Simulation summary

According to DFT (LDA), Zr2HfTiO8 (#1) (ε_biax = +1% in the (100) plane) has a cell volume per atom of 11.0 Å^3/atom.

At the DFT-PBEsol level, Mn3Ni3AsP2 (#174) (ε_biax = +1.2% in the (0001) plane) shows a DOS within ~0.2 eV of E_F of 0.675 states/eV per atom, a spin polarisation near the Fermi level of -60.66 %, a largest single-site spin moment (m_max) of 2.295 Bohr magnetons, an elastic strain energy of 2.909 meV/atom and a ⟨σ_∥⟩ (tension positive) of 3.303 GPa.

At the GFN1-xTB (tight binding) level, ordered GaP0.5As0.5 (#115) (under +1.5% shear between [110] and [001]) shows an elastic strain energy of 0.673 meV/atom and a stress in shear of 0.634 GPa.

According to PBE+D3(BJ), B4 magnesium oxide (lattice fixed to that of ZnO) has a m_e* of 0.35 m_0.

At the PBE+D3(BJ) level, CaFCl (#194) (ε_biax = +2% in the (11-20) plane) shows an elastic strain energy of 2.967 meV/atom and a ⟨σ_∥⟩ (tension positive) of 1.215 GPa.

At the DFT-PBEsol level, PbCaHf2O6 (#123) shows a m_e* of 0.62 m_0.

At the DFT-r2SCAN level, CuAu-type NiPt (collinear AFM, moments changing sign from one (110) plane to the next) shows a DOS within ~0.4 eV of E_F of 1.144 states/eV per atom and a largest single-site spin moment (m_max) of 0.742 Bohr magnetons. In the lab, Ni0.5Pt0.5 (alloy, Fm-3m) shows an ordered moment of 0.28 μB (for Ni, magnetic diffuse neutron scattering).

At the PBE+D3(BJ) level, ordered CoS0.5Se0.5 (#99) shows a DOS within ~0.2 eV of E_F of 0.997 states/eV per atom, an average Fermi velocity of 2.517 10⁵ m/s, a spin polarisation near the Fermi level of 25.33 % and a largest single-site spin moment (m_max) of 0.227 Bohr magnetons.

According to DFT-PBEsol, CdZnSn2O6 (#146) (ε_biax = -2.25% in the (10-10) plane) (remark: doubtful) has a harmonic mean of the directional hole effective masses of 2.571 m_0 and an elastic strain energy of 9.073 meV/atom.

According to DFT-PBE, TiMoCo2 (#225) has a cell volume per atom of 13.5 Å^3/atom.

At the PW91 level, rubidium hydroxide (#63) (ε_biax = +2% in the (001) plane) shows a theoretical direct gap E_g,dir of 2.888 eV.

According to PBE+D3(BJ), MoReS4 (#187) has a DOS within ~0.2 eV of E_F of 0.567 states/eV per atom.

At the DFT-PBEsol level, PdPtOTe (#25) shows a theoretical band gap of 0.00 eV.

At the PET-OMat-S (machine-learned potential) level, TaReS2Te2 (#187) (remark: doubtful: it includes the strain energy of another functional's geometry) shows a heat of formation of -0.19 eV/atom.

According to DFT-PBE, LiCo3Fe3Ge4 (#160) (ε_biax = +1% in the (11-20) plane) has a DOS within ~0.4 eV of E_F of 0.858 states/eV per atom, a spin polarisation near the Fermi level of -35.90 %, a largest single-site spin moment (m_max) of 1.936 Bohr magnetons, an elastic strain energy of 2.236 meV/atom and a ⟨σ_∥⟩ (tension positive) of 2.794 GPa.

According to DFT-HSE06, ScPbAsBr2 (#187) has a theoretical direct gap E_g,dir of 1.704 eV.

At the MACE-MPA-0 (machine-learned potential) level, Fe3Ni3AsP2 (#6) shows a cell volume per atom of 11.4 Å^3/atom.

According to r2SCAN+rVV10, C11b molybdenum digermanide ((001) biaxial strain, ε_∥ = +1%, ε_⊥ = 0) has a DOS within ~0.2 eV of E_F of 0.177 states/eV per atom and an average Fermi velocity of 3.948 10⁵ m/s.

At the DFT (LDA) level, Sn5ZnO6 (#8) shows a theoretical band gap of 0.88 eV.

According to r2SCAN+rVV10, Sc3YB2N6 (#8) (ε_biax = -2% in the (100) plane) (remark: doubtful) has a harmonic mean of the directional hole effective masses of 1.467 m_0.

According to DFT-PBE, B2 TiRu (Pm-3m) has a calculated density of 8.452 g cm⁻³, a mean NN distance of 2.669 angstrom, a length of lattice vector a of 3.082 angstrom and an average Ti-site bond length (8 nearest neighbors) of 2.669 angstrom. In the lab, it shows a = 3.06 Å (CsCl type).

At the DFT-PBE level, VWFe21C6 (F-43m) shows a total magnetic moment per atom of 1.21 μB per atom.

At the PET-OMat-S (machine-learned potential) level, Hg2Zn2S3Te (#156) shows a Hill shear modulus of 15.62 GPa, a Young's modulus (Voigt–Reuss–Hill average) of 42.33 GPa, an elastic constant C11 of 62.58 GPa, an elastic constant C12 of 34.54 GPa, an elastic constant C13 of 39.75 GPa and an elastic constant C33 of 97.19 GPa.

At the PBE+D3(BJ) level, CuGaSeTe (#187) (remark: without LO-TO splitting) shows a top zone-centre optical mode of 276 cm^-1.